First-principles data

| Compound | Symmetry | Case | lab value | Method | Remark | Heat of formation [eV/atom] |
|---|---|---|---|---|---|---|
| Sc₄GeSe₃ | P2/c, #13 | - | - | LDA | doubtful: it includes the strain energy of another functional's geometry | -1.6 |
| Ge₂Bi₂Te₅ | P1, #1 | P1-ordered, unlike-pair fraction 56% | Ge2Bi2Te5 (P-3m1): formation enthalpy -210 kJ/mol (powder, 298 K, EMF of concentration cells) | PET-OMat-S (machine-learned potential) | - | -0.1 |
| LaNiCu2 | R3m | - | - | WC | doubtful: it includes the strain energy of another functional's geometry | -0.2 |
| PbIBr₂ | C2/m, #12 | - | - | r2SCAN+D3(BJ) | - | -0.6 |